| formula | symmetry | system | functional | remark | result | measured |
|---|---|---|---|---|---|---|
| Mg₂Cd₃ZnSe₆ | C222 | - | PET-OMAD-S (machine-learned potential) | - | lowest zone-center optical phonon frequency (negative if imaginary) 42.42 cm-1; average κ_L at room temperature 4.517 W/m-K; mean phonon thermal conductivity κ_ph at room temperature, excluding phonon-isotope scattering 4.603 W/m-K | - |
| B₄N₃P | Pm | - | PBEsol | - | ΔH_f -0.68 eV per atom | - |
| Sc₃Y₂N₅ | I4/mmm | - | r2SCAN | - | calculated smallest valence-to-conduction band gap at the same k-point 0.518 eV | - |
| AgInCl₄ | I4̄ | at p = 1.5 GPa | PET-MAD-S 1.6+D3(BJ) (machine-learned potential) | without LO-TO splitting | highest Γ-point phonon frequency 326 cm-1 | - |
| MgBeSn₂As₄ | I4̄ | - | r2SCAN | - | Debye temperature Θ_D from the average sound velocity 300.4 K | - |
| Na₂InAlSe₂S₂ | C2 | - | PET-OMAD-S (machine-learned potential) | - | bulk elastic modulus 26 GPa | - |
| TiAuAl | F4̄3m | - | BEEF-vdW | - | volume per atom 19.2 A^3/atom | - |
| MgTe | F-43m | - | r2SCAN50 | - | calculated smallest valence-to-conduction band gap at the same k-point 5.525 eV | band gap = 3.5 eV (quoted in the Experimental column of Table 1) |